First-principles data

In the lab, LiCaAlF6 (P-31c) shows a density of 2.99 g/cm³ (trigonal, 300 K). LiCaAlF6 (LiCAF) was studied in r2SCAN, where its theoretical density equals 3.00 g/cm^3, its energy above the lowest-energy combination of other phases equals -19 meV per atom and its energy of cohesion equals 5.26 eV/atom. Within r2SCAN, CuPt-ordered In0.5Ga0.5P in R3m is found to have a theoretical density of 4.45 g/cm^3, an energy above the lowest-energy combination of other phases of 42 meV per atom and an energy of cohesion of 3.41 eV/atom. monoclinic ordered Hf2.5Zr0.5N2 in C2/m was studied in r2SCAN, where its bulk modulus B equals 212 GPa. monoclinic P4S6 in P21/c was studied in HSE06, where its calculated E_g equals 3.01 eV. The (101) surface of Ta3B4 in Immm was studied in r2SCAN, where its electron work function equals 4.34 eV. rhombohedral YScSe2 in R-3m was studied in r2SCAN, where its formation energy equals -1.90 eV/atom. Within r2SCAN, cubic CsAuSi2Br6 in Pa-3 is found to have a shear modulus of 5 GPa and a modulus of elasticity of 12 GPa. Within r2SCAN, the (010) surface of LaTmSc2O6 in Pmc21 (remark: 4f levels left out) is found to have an E_vac − E_VBM of 5.45 eV. Within r2SCAN, the (010) facet of orthorhombic TiVC2 in Pmmn is found to have a specific surface energy of 1.48 J/m2. monoclinic ordered CdIn3SnAs0.5P4.5 in C2 was studied in HSE06, where its calculated E_g equals 1.14 eV. Within r2SCAN, CaMgO2 in R-3m is found to have a bulk modulus B of 136 GPa. trigonal ZnIn6SiAs2Se9 in P3m1 was studied in r²SCAN+rVV10, where its static dielectric constant κ equals 9.3. rhombohedral ordered Na2.5Li0.5AlF6 in R3 was studied in r2SCAN, where its shear modulus equals 28 GPa and its modulus of elasticity equals 72 GPa. monoclinic RbCuTeS3 in P21/c was studied in r²SCAN+rVV10, where its bulk modulus B equals 24 GPa. Within r2SCAN, tetragonal K3Tc4O12 in P4/mmm (spin-orbit: if heavy) is found to have a r2SCAN resistivity of a square wire of width 8 nm at 300 K, including any spin-orbit correction of 11.6 μΩ·cm. Within r²SCAN+U, triclinic Na4MgFe3(PO4)4 in P-1 is found to have a theoretical density of 3.58 g/cm^3 and an energy above the lowest-energy combination of other phases of 0 meV per atom. Within r2SCAN, hexagonal Pd2Si is found to have a degree of current spin polarization (negative when minority-spin dominated) of 0.00 %, a minimum plasma energy ħω_p over all directions of 4.19 eV, a maximum plasma frequency over all directions of 4.94 eV, a resistivity–MFP product of 18.9 10⁻¹⁶ Ω m², a resistivity × electron MFP, best axis of 14.7 10⁻¹⁶ Ω m² and a ρ × λ (worst-case axis) of 22.0 10⁻¹⁶ Ω m². Within vdW-DF3-opt2, orthorhombic Li4Bi3 in Pmmm is found to have a formation energy of -0.43 eV/atom. Experiment gives RbPrS2 (R-3m) a volume of 29.44 Å³/atom (293 K, diffraction). rhombohedral RbPrS2 in R-3m was studied in r²SCAN+rVV10, where its mean atomic volume equals 29.6 Å^3/atom. Within r2SCAN, orthorhombic TaPt2 in Immm is found to have a shear modulus of 112 GPa and a modulus of elasticity of 297 GPa. As measured, PbO (P4/nmm) has a smallest direct gap of 2.84 eV (300 K, optical absorption). Within HSE06, tetragonal PbO is found to have a calculated minimum direct band gap of 3.21 eV. Within HSE06, NaBC5 in P-6m2 is found to have a magnetic moment per atom of 0.00 Bohr magnetons per atom. rhombohedral ordered BeTe0.8Se0.2 in R3m (temperature: 300) was studied in HSE06, where its highest principal lattice thermal conductivity at 300 K from the Peierls–Boltzmann equation with the HSE06 hybrid functional equals 55.46 W/(m K), its mean lattice contribution to the thermal conductivity at 300 K with all elements monoisotopic (Boltzmann equation, HSE06) equals 75.33 W/(m K), its four-phonon scattering fraction for heat-carrying phonons at 300 K (BTE, HSE06) equals 7.9 %, its thermal-conductivity-weighted median phonon mean free path at 300 K from HSE06 BTE calculations equals 147.0 nm, its lattice contribution to the a-axis thermal conductivity at 300 K (HSE06 + BTE) equals 55.46 W/(m K) and its bb component of the lattice thermal conductivity tensor at 300 K (BTE with HSE06 force constants) equals 55.46 W/(m K). orthorhombic Na3Ag2AuS3 in Fddd was studied in r²SCANh, where its mean atomic volume equals 23.0 Å^3/atom. NiPS3 in C2/m (temperature: 300) was studied in Boltzmann equation in r²SCAN+rVV10, where its r2SCAN Boltzmann-equation mean phonon linewidth relative to frequency at 300 K equals 1.02 % and its off-diagonal share of the lattice thermal conductivity at 300 K from r2SCAN Boltzmann transport equals 1.80 %. Within Boltzmann equation in r²SCAN+U, orthorhombic MoF4 in Fdd2 (temperature: 300) is found to have an average frequency-normalised phonon broadening at 300 K at the r2SCAN+U level of 4.1 % and a proportion of κ_lat due to intermode phonon tunnelling at 300 K (Boltzmann transport, r²SCAN+U) of 10.94 %. trigonal YTiSbO6 in P312 was studied in TASK, where its calculated direct–fundamental bandgap difference (TASK) equals 0.16 eV. Within r²SCAN+rVV10, the (2-1-11) surface of Sr6CaY2O9 in P-31m is found to have a specific surface energy of 0.74 J/m2. hexagonal CrB2 in P63/mmc (spin-orbit: if heavy) was studied in phonons alone in r²SCAN, at 300 K, where its ρ_ph(300 K) from r2SCAN with any SOC correction equals 20.23 μΩ·cm and its conduction-electron mean free path at 300 K calculated with r2SCAN plus any correction for spin-orbit interaction equals 17.8 nm. Within r2SCAN, rhombohedral Gd3BiMnTi3O14 in R-3m (remark: the magnetic order is undecided) is found to have a site magnetic moment (max.) of 6.82 μB, a saturation magnetic polarisation J_s of 1.06 T and an energy by which FM order is favored over the best competing order of 0.0 meV per magnetic atom. Within HSE06, tetragonal Ag3TaS4 in I-42m is found to have a calculated minimum direct band gap of 2.36 eV. The (110) surface of MgAlNOF6 in Ima2 was studied in r²SCAN+rVV10 (remark: may be polar), where its specific surface energy equals 1.16 J/m2.